We ran PBEsol on Na4RaP2 (R-3m) (-2% uniaxial strain along [1-100]) and found that its average volume per atom is 25.4 A^3/atom. When In3AlSb3As (Cm) (-1% uniaxial strain along [100]) is calculated with PBEsol (remark: without LO-TO splitting), the highest-frequency Γ mode without LO–TO splitting is 321 1/cm. We ran r²SCAN+rVV10 on orthorhombic Co3Al2Ge2 (Immm) and found that its formation energy from the elements is -0.26 eV per atom. When L12 VRh3 (uniaxial strain ε = -2.4% along [001]) is calculated with optB88-vdW, the average volume per atom is 13.6 A^3/atom. As measured, unstrained VRh3 (Pm-3m) has a volume of 13.55 Å³/atom (diffraction). We ran PBEsol on cubic ZrNiCuAl (F-43m) and found that its softest optical mode frequency at q = 0 (negative if unstable) is 121.2 1/cm. We ran PBEsol on Sn2SeS (C2/m) and found that its formation energy from the elements is -0.45 eV per atom. We ran PBEsol on tetragonal ordered AlAs0.2Sb0.8 (I-4) and found that its formation energy from the elements is -0.17 eV per atom. We ran r2SCAN on Hf2ZnN (R-3m) (+2.4% biaxial strain in the (0001) plane) and found that its a-axis lattice constant is 3.292 Å, its c-axis length is 20.24 Å, its ρ is 11.44 g/cc, its mean nearest-neighbor separation is 2.412 Å, its d_min(N–first shell) is 2.260 Å and its longest N bond length in the first coordination shell is 2.260 Å. We ran r2SCAN on monoclinic BaPtSb2 (P2/m) and found that its electron-phonon coupling parameter is 0.154 and its electronic mean free path at T = 300 K is 22.83 nm. When BaZnS2O8 (R-3) is calculated with r²SCAN+D4 (remark: without LO-TO splitting), the highest-frequency Γ mode without LO–TO splitting is 1163 1/cm. We ran r2SCAN on orthorhombic Hf3BN2 (Immm) ((001) plane strained biaxially by -2.25%) (remark: doubtful) and found that its strain energy per atom is 21.81 meV atom⁻¹. We ran HSE06 on tetragonal CaAu2P4 (I4/mmm) (lattice fixed to that of CaNi2P4) and found that its average DOS within approximately ±0.2 eV of the Fermi level is 0.349 states/eV per atom.